Simulation summary

LiGaAsCl [I212121], -2% biaxial strain in the (010) plane by DFT-PBE (remark: without LO-TO splitting) → highest-frequency Γ mode without LO–TO splitting 329 1/cm
B2 CdAg by DFT-PBEsol → calculated band gap 0.0 eV; vs observed: band gap 0 eV (metallic, no gap)
Nb2S5 [#25] by DFT-PBEsol → DOS near EF (about ±0.4 eV) 0.380 states/eV per atom
NaTl [Fd-3m] by DFT-PBE → density ρ 6.680 g/cm³, average nearest-neighbour interatomic distance 3.324 Å, a 7.675 Å, mean bond length between the Tl site and its 8 nearest neighbours 3.324 Å; vs observed: a = 7.47 Å (NaTl type)
Sc2Y3GaN6 [#99] by SevenNet-0 (machine-learned potential) → cell volume per atom 13 Å3/atom
ordered Hg0.5Cd0.5Se [#156], at 1 GPa by MACE-MPA-0 (machine-learned potential) → wavenumber of the lowest-lying optical phonon at the Brillouin zone centre (negative if imaginary) 26.30 1/cm
InAl3Sb4 [Pmm2] by DFT-PBEsol → DOS near EF (about ±0.2 eV) 0.615 states/eV per atom
B2 IrAl [Pm-3m] by revPBE → bulk modulus B0 227 GPa
ordered Zr0.5Hf0.5Cu [#51], at 8 GPa by DFT-PBE → a 4.065 Å, lattice constant b 3.139 Å, unit cell dimension c 10.28 Å, density ρ 10.04 g/cm³, average nearest-neighbour interatomic distance 2.603 Å, shortest center-to-vertex distance in the Hf coordination polyhedron 2.704 Å
GaBi (gallium bismuthide) [#194] by DFT-PBEsol → DOS near EF (about ±0.2 eV) 0.527 states/eV per atom, ΔE relative to the CsCl-type structure 10.85 meV per atom
SnO (stannous oxide) [#31] by DFT-HSE06 → calculated band gap 2.2 eV; vs observed: SnO (P4/nmm): band gap 0.7 eV
CoRh [#63] by RPBE (remark: not the ground state) → magnetic moment per atom 1.4 μB/atom
Na3BiCo2O6 [C2/m] by PBE+U → magnetic moment per atom 0.5 μB/atom
WMoN [#109], -2% uniaxial strain along [110] by PET-MAD-S 1.6 (machine-learned potential) → cell volume per atom 12 Å3/atom
CuAu-I Ga0.5Al0.5As by PET-OMat-S (machine-learned potential) → cell volume per atom 24 Å3/atom
Ga3PAs2 [Pmn21] by WC → E_form -0.3 eV per atom
Pb2FeTaO6 (lead iron tantalate) [#123], -1% biaxial strain in the (100) plane by MACE-MPA-0 (machine-learned potential) → cell volume per atom 13 Å3/atom
Ba2SrTi3O9 [#38] by DFT-PBE → E_form -3.1 eV per atom
IrRhCu6 [#187], at 4 GPa by DFT-PBEsol → a 5.145 Å, unit cell dimension c 4.164 Å, density ρ 11.77 g/cm³, average nearest-neighbour interatomic distance 2.547 Å, shortest center-to-vertex distance in the Rh coordination polyhedron 2.570 Å, maximum first-shell Rh–neighbour separation r_max 2.573 Å
Cs2GdAgCl6 [#225] by DFT-PBEsol → cell volume per atom 30 Å3/atom
Mo2Se3Te [P3m1], -2% biaxial strain in the (0001) plane by PET-OMAD-S+D3(BJ) (machine-learned potential) → energy difference ΔE with respect to the unstrained lattice 10.34 meV per atom, half-trace of the in-plane stress tensor (compression negative) -4.458 GPa
fcc copper by r2SCAN+rVV10 → DOS near EF (about ±0.2 eV) 0.283 states/eV per atom, average Fermi velocity 11.51 10⁵ m/s
R-niobium(V) oxide by DFT-PBE (remark: doubtful: the pseudopotential, basis or grid may have caused an error) → calculated direct gap Eg,dir 3.007 eV; vs observed: Nb2O5 (orthorhombic, Pbam): band gap 3.5 eV
ζ′-Au5Sn, -1.5% uniaxial strain along [1-100] by SCAN → DOS near EF (about ±0.2 eV) 0.273 states/eV per atom
InGa4P3As2 [#160] by DFT-r2SCAN (remark: doubtful: it includes the strain energy of another functional's geometry) → E_form -0.4 eV per atom
ordered Ga0.4Al0.6As [#160] by PET-OMAD-S (machine-learned potential) → bulk modulus B0 66 GPa
In2Ga6Te3Se5 [#156], at 1 GPa by r2SCAN+D3(BJ) → cell volume per atom 27 Å3/atom
TiCr2Ge6 [#21] by rSCAN → DOS near EF (about ±0.2 eV) 0.433 states/eV per atom, near-EF spin polarization 13.70 %, maximum local spin moment 2.227 Bohr magnetons
LaSnAlTiO6 [F-43m], -1% uniaxial strain along [111] by SCAN → me* 1.33 m_0
olivine LFP, +0.5% biaxial strain in the (001) plane by DFT-PBEsol → cell volume per atom 10 Å3/atom; vs observed: unstrained LiFePO4 (Pnma): volume 10.39 Å³/atom (293 K, diffraction)
ZrPtGe [#216] by DFT-PBE → bulk modulus B0 145 GPa
SnGeC2O8 [#35], on the lattice of SnGeSi2O8 by DFT-PBE → calculated band gap 2.9 eV